* monoclinic hafnium(IV) oxide (P21/c), +2.4% [010] uniaxial strain: PET-MAD-S 1.6 (machine-learned potential) average volume per atom 11.6 Å3/atom [lab value: unstrained HfO2 (P21/c): volume = 11.53 Å³/atom (diffraction)]
* YInGa4N6 (Cm), (010) biaxial strain, ε = +2.4%: PBE average volume per atom 13.7 Å3/atom
* AlB2Sb3 (P3m1): rVV10 average volume per atom 20.7 Å3/atom
* ScInN2 (C2/m): WC average volume per atom 12.1 Å3/atom
* HgCdSeTe (Pmm2): PET-OMAD-S (machine-learned potential) average volume per atom 31.4 Å3/atom
* trigonal elemental selenium (P3121): PBE+D3(BJ) (remark: doubtful: it relaxed to a cell whose proportions differ from the given one's by over 8%) average volume per atom 24.4 Å3/atom [lab value: volume = 26.10 Å³/atom (diffraction)]
* cubic double perovskite caesium silver indium bromide, at 6 GPa: PET-MAD-S 1.6 (machine-learned potential) average volume per atom 29.0 Å3/atom
* InGaAlP3 (Cm): PBEsol average volume per atom 21.8 Å3/atom